Computed values

| formula | symmetry | case | theory | remark | result | expt. |
|---|---|---|---|---|---|---|
| Cu3SbS4 | P-43m, no. 215 | ordered P-42m structure | BLYP | doubtful: a label or description may not fit the structure that was computed | near-Fermi-level density of states (DOS, window half-width ≈ 0.4 eV) 0.328 states/eV per atom | - |
| TiW2Al5 | P4/mmm | - | EAM (force field) | - | bulk modulus 109 GPa | - |
| strontium tellurite | P2_1/c, no. 14 | - | MS2 | - | computed VBM–CBM gap 3.91 eV | - |
| La3LuBiSb3 | Amm2 | -0.75% biaxial strain in the (001) plane | DFT-r2SCAN | - | longest center-to-vertex distance in the Bi coordination polyhedron 3.332 Å; strain component in the direction normal to (001) 0.536 % | - |
| InGa2Y3N6 | Amm2, no. 38 | - | PET-OMat-S (machine-learned potential) | - | ΔHf -0.78 eV/atom | - |
| B1 indium antimonide | - | - | DFT (LDA) | - | V/N 26.8 Å³ per atom | InSb (F-43m): volume = 34.12 Å³/atom (diffraction) |
| inverse spinel Mg2TiO4 | Imma | +1.5% biaxial strain in the (010) plane | DFT-PBEsol | - | effective mass of electrons 1.34 mₑ | - |
| Ti2NbMo5 | P4/mmm | - | SOGGA11 | doubtful: it includes the strain energy of another functional's geometry | configurational energy (I4/mmm ordering taken as zero) -2.331 meV per atom | - |
| rock-salt scandium bismuthide | - | - | vdW-DF2 | - | ΔHf -0.63 eV/atom | - |
| SiGe | P-6m2, no. 187 | (10-10) biaxial strain, ε = +0.75% | DFT-r2SCAN | without LO-TO splitting | highest-frequency Γ mode without LO–TO splitting 460 cm^-1 | Si0.5Ge0.5 (diamond-type random alloy, Fd-3m): highest zone-centre phonon = 490 cm⁻¹ (film, 300 K, Raman scattering) |
| MgLa2SiSe6 | R-3, no. 148 | - | r2SCANh | - | computed lowest direct bandgap 1.364 eV | - |
| bismuth antimonate | I4_1/amd, no. 141 | - | MS0 | doubtful | effective mass of electrons 1.30 mₑ | - |
| SrCaMgAl7 | P-4m2, no. 115 | - | DFT-HSE06 | - | near-Fermi-level density of states (DOS, window half-width ≈ 0.4 eV) 0.200 states/eV per atom | - |
| Hf2Co2Zn | P4/mbm, no. 127 | - | MS0 | doubtful: it includes the strain energy of another functional's geometry | ΔHf -0.32 eV/atom | - |
| WSe2 | P-6m2 | at 8 GPa | rev-vdW-DF2 | - | computed VBM–CBM gap 0.91 eV | WSe2 (P-6m2): optical gap = 1.74 eV (film, 1 layer, 12 K, micro-photoluminescence) |
| Cs2YScSe4 | P-3m1 | +1.2% biaxial strain in the (11-20) plane | DFT-HSE06 | - | V/N 31.3 Å³ per atom | - |
| ScOF | R-3m | - | DFT-HSE06 | - | computed lowest direct bandgap 6.317 eV | - |
| La2GeCl2 | R-3m | +0.8% biaxial strain in the (0001) plane | HSE06+D3 | - | unit cell dimension a 4.391 Å; c 28.32 Å; volumetric mass density 4.437 g/cm3; mean nearest-neighbour distance 2.980 Å; minimum first-shell distance around La 2.962 Å; longest center-to-vertex distance in the La coordination polyhedron 3.056 Å | - |
| Nb3Hf3GeSi2 | P-62m, no. 189 | - | DFT-r2SCAN | - | V/N 17.8 Å³ per atom | - |
| ScBiFe2O6 | R3, no. 146 | AFM, alternating (0001) planes | DFT-r2SCAN | - | volumetric mass density 6.607 g/cm3; mean nearest-neighbour distance 2.010 Å | - |
| C10H14N4O3 | P-1, no. 2 | - | HSE12s | - | computed VBM–CBM gap 3.39 eV | - |
| Cu2Tl2SiGeSe8 | C2, no. 5 | - | SevenNet-0+D3(BJ) (machine-learned potential) | without LO-TO splitting | highest-frequency Γ mode without LO–TO splitting 387 cm^-1 | - |
| C2Br6Zn | P21/c | at 2 GPa | HSE06+D3 | - | unit cell dimension a 5.771 Å; b lattice parameter 9.034 Å; c 10.65 Å; volumetric mass density 3.995 g/cm3; mean nearest-neighbour distance 1.932 Å | - |
| Sn5S6 | R-3m, no. 166 | - | vdW-DF-cx | - | V/N 23.7 Å³ per atom | - |